First-principles data

At the DFT (PBEsol) level, In2GaAlO6 (R3) shows a mean electron mass of 0.22 electron masses. At the mBJ level, ilmenite CdTiO3 (R-3) shows a mean electron mass of 2.82 electron masses. At the rSCAN level, Hf2TiO6 (#71) (remark: doubtful) shows a mean electron mass of 2.75 electron masses. According to DFT (LDA), Pb3ZnSSe3 (#160) has a mean electron mass of 0.29 electron masses. According to DFT (LDA), ReSSe (#2) (+1% biaxial strain in the (001) plane) has a mean electron mass of 0.69 electron masses. According to r2SCAN+D3(BJ), SnF4 (#139) has a mean electron mass of 0.56 electron masses. At the DFT (PBEsol) level, tausonite (SrTiO3) (at 3 GPa) shows a mean electron mass of 0.53 electron masses. When SrTiO3 (Pm-3m) is measured, the electron mass is 1.8 mₑ (roughly, a density-of-states mass, at light doping, below 9 K, from the electronic specific heat, on Nb-doped single crystals). At the DFT (PBEsol) level, PbGeSi2O8 (#12) shows a mean electron mass of 0.26 electron masses. According to TPSS, KGeI3 (Pm-3m) has a mean electron mass of 0.10 electron masses. According to DFT (PBEsol), Ag2SnBr6 (Fm-3m) has a mean electron mass of 0.46 electron masses. According to PW91, LiScHf2O6 (#25) has a mean electron mass of 0.85 electron masses. At the DFT (LDA) level, In2Ge2O5 (#164) (remark: doubtful: the gap is so narrow that the bands may be inverted) shows a mean electron mass of 0.17 electron masses. According to DFT (PBEsol), GaZnInO4 (#160) has a mean electron mass of 0.19 electron masses. In the lab, GaZnInO4 (amorphous) shows an electron mass of 0.34 m_e. According to PBE+D4, KAlF4 (#65) has a mean electron mass of 0.58 electron masses. According to DFT (PBE), Hf2ZrTiS8 (#10) (remark: doubtful) has a mean electron mass of 0.62 electron masses. According to r2SCAN+rVV10, MnBr2 (C2/m) (remark: doubtful) has a mean electron mass of 1.69 electron masses.